DFT results

MACE-MPA-0 (machine-learned potential) predicts that Ru2BiO6 (space group P-31m) (remark: without LO-TO splitting) has a highest zone-center phonon of 502 cm-1.
DFT-PBEsol predicts that Ru3PtGa4 (space group R-3m) (remark: without LO-TO splitting) has a highest zone-center phonon of 227 cm-1.
DFT-PBEsol gives Mg<sub>4</sub>Pd<sub>5</sub>Cu (space group P4/mmm, #123) (remark: without LO-TO splitting) a highest zone-center phonon of 323 cm-1.
PET-OMAD-S (machine-learned potential) gives W5RuPt4 (space group P4/mmm) (remark: without LO-TO splitting) a highest zone-center phonon of 214 cm-1.
DFT-PBEsol gives Zr<sub>2</sub>TiSi<sub>2</sub> (space group P4/mbm, #127) (remark: without LO-TO splitting) a highest zone-center phonon of 429 cm-1.
MACE-MPA-0 (machine-learned potential) gives IrRh2In4 (space group R-3m) (remark: without LO-TO splitting) a highest zone-center phonon of 178 cm-1.
PET-OMat-S (machine-learned potential) predicts that TaV<sub>2</sub>Ru (space group F-43m, #216) (remark: without LO-TO splitting) has a highest zone-center phonon of 268 cm-1.
rVV10 predicts that Ta<sub>2</sub>W<sub>2</sub>O<sub>11</sub> (space group R-3m, #166) (remark: without LO-TO splitting) has a highest zone-center phonon of 1026 cm-1.
DFT-PBEsol predicts that PdAg<sub>4</sub>Zn<sub>5</sub> (space group P4/mmm, #123) (remark: without LO-TO splitting) has a highest zone-center phonon of 180 cm-1.
SevenNet-0+D3(BJ) (machine-learned potential) gives LaTlI (space group P-3m1, #164) (remark: without LO-TO splitting) a highest zone-center phonon of 115 cm-1.
DFT-PBEsol gives IrCo (space group I41/amd) (remark: without LO-TO splitting) a highest zone-center phonon of 245 cm-1.
PET-MAD-S 1.6 (machine-learned potential) gives MgY<sub>3</sub>Ir<sub>2</sub>RhZn<sub>2</sub> (space group Amm2, #38) (remark: without LO-TO splitting) a highest zone-center phonon of 281 cm-1.
MACE-MPA-0 (machine-learned potential) predicts that Mo<sub>2</sub>SiGe<sub>3</sub> (space group Cm, #8) (remark: without LO-TO splitting) has a highest zone-center phonon of 310 cm-1.
PET-OMat-S (machine-learned potential) gives CsLuTe<sub>2</sub> (space group P6<sub>3</sub>/mmc, #194) (remark: without LO-TO splitting) a highest zone-center phonon of 148 cm-1.
MACE-MPA-0 (machine-learned potential) gives SrRhO<sub>6</sub>I (space group P312, #149) (remark: without LO-TO splitting) a highest zone-center phonon of 595 cm-1.
DFT-PBEsol predicts that InAlSe<sub>2</sub> (space group P-1, #2) (remark: without LO-TO splitting) has a highest zone-center phonon of 410 cm-1.
EAM (force field) predicts that WCu<sub>4</sub>Al<sub>3</sub> (space group P4/mmm, #123) (remark: doubtful: it relaxed to a cell whose proportions differ from the given one's by over 8%; without LO-TO splitting) has a highest zone-center phonon of 276 cm-1.
rVV10 gives InGaSe<sub>2</sub> (space group Pmm2, #25) (remark: without LO-TO splitting) a highest zone-center phonon of 265 cm-1.
DFT-PBEsol gives CsIF<sub>6</sub> (space group R-3, #148) (remark: without LO-TO splitting) a highest zone-center phonon of 557 cm-1.
PET-MAD-S 1.6 (machine-learned potential) gives MgScRhPt (space group F-43m) (remark: without LO-TO splitting) a highest zone-center phonon of 296 cm-1.
PET-OMat-S (machine-learned potential) gives Sr<sub>2</sub>MgAg (space group P4/mmm, #123) (remark: without LO-TO splitting) a highest zone-center phonon of 158 cm-1.
MACE-MPA-0+D3(BJ) (machine-learned potential) gives Rb<sub>2</sub>MgFeH<sub>6</sub> (space group P-3m1, #164) (remark: without LO-TO splitting) a highest zone-center phonon of 1525 cm-1.
DFT-PBEsol gives Zn<sub>7</sub>Ga<sub>3</sub> (space group P-1, #2) (remark: without LO-TO splitting) a highest zone-center phonon of 230 cm-1.
DFT-PBEsol predicts that Pd<sub>8</sub>AgZn<sub>2</sub> (space group Immm, #71) (remark: without LO-TO splitting) has a highest zone-center phonon of 236 cm-1.
DFT-PBEsol predicts that Mg<sub>5</sub>La<sub>2</sub>Y (space group I4/mmm, #139) (remark: without LO-TO splitting) has a highest zone-center phonon of 227 cm-1.
DFT-PBEsol predicts that ZrGeO<sub>4</sub> (space group I4<sub>1</sub>/amd, #141) (remark: without LO-TO splitting) has a highest zone-center phonon of 882 cm-1. When ZrGeO4 (I41/a) is measured, the highest zone-centre phonon is 802 cm⁻¹ (powder, Raman spectroscopy).
SevenNet-l3i5 (machine-learned potential) predicts that In5AlAs3Sb3 (space group Amm2) (remark: without LO-TO splitting) has a highest zone-center phonon of 184 cm-1.
PET-OMat-S (machine-learned potential) gives Fe<sub>4</sub>Co<sub>5</sub> (space group I4/mmm, #139) (remark: without LO-TO splitting) a highest zone-center phonon of 305 cm-1.
DFT-PBEsol predicts that InAlS<sub>2</sub> (space group Ima2, #46) (remark: without LO-TO splitting) has a highest zone-center phonon of 472 cm-1.
DFT-PBEsol predicts that Ag<sub>5</sub>F<sub>4</sub>Br (space group I4/m, #87) (remark: without LO-TO splitting) has a highest zone-center phonon of 263 cm-1.
PET-OMAD-S (machine-learned potential) predicts that Sc4ZrRu5 (space group P4/mmm) (remark: without LO-TO splitting) has a highest zone-center phonon of 293 cm-1.
PET-OMAD-S+D3(BJ) (machine-learned potential) gives SiBiTe<sub>3</sub> (space group R-3, #148) (remark: without LO-TO splitting) a highest zone-center phonon of 481 cm-1.